- WTe2 [P-6m2], sheet, 2 layers: vdW-DF-cx cleavage energy 0.43 J/m2
- CsYbS2 [R-3m], Te substituting for S, 1 in 14: DFT-HSE06 lattice constant a 4.045 Å, lattice constant c 24.24 Å, mean distance from the doped site to its 3 nearest neighbours 3.014 Å, change in volume per atom 2.585 %
- V2CdBr6 [C2/m, #12], sheet, number of layers: 2: HSE12 (remark: not the ground state) net moment 0.67 μB/atom
- MgZn2O3 [Pm, #6], mercury-for-zinc substitution (site 4 of 4), 1/16 substitution: DFT-PBEsol calculated widest gap near the Fermi level 1.018 eV, calculated gap between filled and empty levels 1.018 eV; vs measured: MgZn2O3 (alloy, P63mc): band gap 3.99 eV (film, optical transmission)
- Zr2SiGeO8 [I-4m2, #119]: WC (remark: doubtful: it includes the strain energy of another functional's geometry) energy of formation -2.91 eV/atom
- Zn2SiO4 [I-42d], Ca substituting for Zn, 1 in 8: SOGGA calculated widest gap near the Fermi level 2.764 eV, calculated gap between filled and empty levels 2.764 eV; vs measured: undoped Zn2SiO4 (willemite, R-3): band gap 5.4 eV
- Cu2CdSnS3Se [Cm, #8], neutral sulfur interstitial, 32-atom supercell: DFT-HSE06 calculated widest gap near the Fermi level 0.976 eV, calculated gap between filled and empty levels 0.976 eV
- VZrCN [R-3m], Ti substituting for V, 1 in 8: DFT-PBEsol density of states within about 0.4 eV of the Fermi level 0.422 states/eV per atom
- silver tetraiodocadmate [I-42m, #121]: DFT-HSE06 calculated smallest direct gap 2.966 eV
- HgZn2S3 [R3m, #160]: r2SCAN+SOC mean electron mass 0.14 m_e
- AgCuZnSnSe4 [I-4], Ge substituting for Sn, 1 in 4: r2SCANh calculated gap between filled and empty levels 0.824 eV
- Zr6Ru5Pd(001) surface [Immm, #71], 13.8 Å thin film: HISS (remark: doubtful: it includes the strain energy of another functional's geometry) surface energy 2.35 J/m2
- α-Sr2VO4 [I4/mmm], (001) surface, 6.3 Å film: DFT-r2SCAN surface energy 0.73 J/m2
- rock salt titanium(IV) carbide [Fm-3m, #225], fluorine-for-carbon substitution, 1/27 substitution: DFT-HSE06 density of states within about 0.4 eV of the Fermi level 0.144 states/eV per atom
- Ca4Y3ScTe8 [R-3m, #166], neutral yttrium interstitial, 32-atom supercell: DFT-PBEsol density of states within about 0.4 eV of the Fermi level 0.538 states/eV per atom
- TaSeS [Cm, #8]: rev-vdW-DF2 density of states within about 0.4 eV of the Fermi level 0.493 states/eV per atom
- Na2LaYS4 [P2/m, #10]: PET-OMat-S (machine-learned potential) energy of formation -1.86 eV/atom
- FeCoNiGa [I-4m2, #119]: PBEsol+DMFT largest lasting moment of a d shell in the paramagnet 2.334 μB, largest instantaneous moment of a d shell 2.604 μB
- PdGeTe [P213], neutral Ge-on-Te antisite, 24-atom cell: DFT-HSE06 density of states within about 0.4 eV of the Fermi level 0.281 states/eV per atom
- Mg3ZrIr4 [Im-3m], neutral Ir-on-Zr antisite, 32-atom cell: mBEEF density of states within about 0.4 eV of the Fermi level 0.475 states/eV per atom
- Nb4SiC2 [Cmcm, #63], neutral niobium vacancy (4-fold site), 42-atom supercell: DFT-PBEsol density of states within about 0.4 eV of the Fermi level 0.396 states/eV per atom
- Fe3CoNi(11-20) surface [R3m, #160], 3.7 Å thin film: DFT-r2SCAN (remark: not the ground state) density of states within about 0.2 eV of the Fermi level 0.722 states/eV per atom, spin polarisation near the Fermi level -57.93 %, largest spin moment on one atom 3.152 μB
- Cu2TeBr6 [R-3, #148], neutral copper vacancy, 36-atom supercell: rVV10 net spin moment of the cell 1 μB, largest spin moment on one atom 0.182 μB
- SrPdSi(001) surface [P213, #198], 13.0 Å thin film: DFT-r2SCAN work function 3.22 eV